Simulation summary

| crystal | space group | case | method | atomic volume [A^3/atom] | experiment |
|---|---|---|---|---|---|
| O4TiW | Cmmm | biaxially strained by +0.75% in the (001) plane | revPBE | 11.3 | - |
| Y3GaAs4 | P3m1 | at 8 GPa | PET-MAD-S 1.6 (machine-learned potential) | 26.0 | - |
| O6PbRuSr2 | I4/m | - | DFT (PBEsol) | 13.8 | - |
| rock-salt YBi | Fm-3m | - | PET-OMat-S (machine-learned potential) | 31.9 | - |
| Ba2InSbTe5 | Cmc21 | - | MACE-MPA-0 (machine-learned potential) | 37.6 | Ba2InSbTe5 (Pnma): volume = 35.34 Å³/atom (153 K, diffraction) |
| tetragonal CsI3Pb | - | biaxially strained by -1.5% in the (001) plane | PET-MAD-S 1.6 (machine-learned potential) | 48.1 | unstrained CsI3Pb (Pnma): volume = 44.51 Å³/atom (295 K, diffraction) |
| HfSi2N4 | I-42d | - | RPBE | 10.8 | - |
| ClLuO | P4/nmm | - | SevenNet-0 (machine-learned potential) | 18.9 | - |
| AgCuSe | P4/nmm | +1.5% uniaxial strain along [110] | DFT (PBEsol) | 16.9 | unstrained AgCuSe (Pmmn): volume = 17.57 Å³/atom (diffraction) |
| NiAs-type MoN | - | - | DFT (PBEsol) | 9.8 | MoN (P63mc): volume = 10.01 Å³/atom (diffraction) |
| CSi | P3m1 | - | GFN1-xTB (tight binding) | 11.8 | CSi (R3m): volume = 10.34 Å³/atom (diffraction) |
| PtS2 | P-3m1 | - | DFT (LDA) | 16.5 | volume = 18.26 Å³/atom (diffraction) |
| MoW2Zr | P2/m | - | EAM (force field) | 17.0 | - |
| Ba2O6SnZr | Fm-3m | external pressure of 4 GPa | rigid-ion Morse (force field) | 14.1 | - |
| O7TeZn4 | F-43m | - | DFT (LDA) | 12.8 | - |
| HfNiSi2 | Pmn21 | biaxially strained by +1.5% in the (001) plane | CHGNet 0.3.0 (machine-learned potential) | 14.5 | - |
| SrAl2HfO6 | P4/mmm | - | MACE-MPA-0 (machine-learned potential) | 10.3 | - |
| AgCoCu | P3m1 | biaxially strained by -4.5% in the (0001) plane | DFT (PBE) | 13.0 | - |
| Ta5N6 | P63/mcm | - | PET-OMAD-S (machine-learned potential) | 10.9 | volume = 10.92 Å³/atom (diffraction) |
| AgAsSe2 | P4/mmm | - | PET-OMat-S (machine-learned potential) | 21.4 | AgAsSe2 (R-3m): volume = 22.54 Å³/atom (diffraction) |
| wurtzite AlP | P63mc | - | GFN1-xTB (tight binding) | 21.5 | - |
| Au5Cs2Ni2Rb | Amm2 | - | DFT (PBE) | 27.1 | - |
| STeW | P-3m1 | biaxially strained by -2.25% in the (0001) plane | DFT (LDA) | 19.7 | - |
| Ga4Se3Te3 | P2/m | - | DFT (LDA) | 23.1 | - |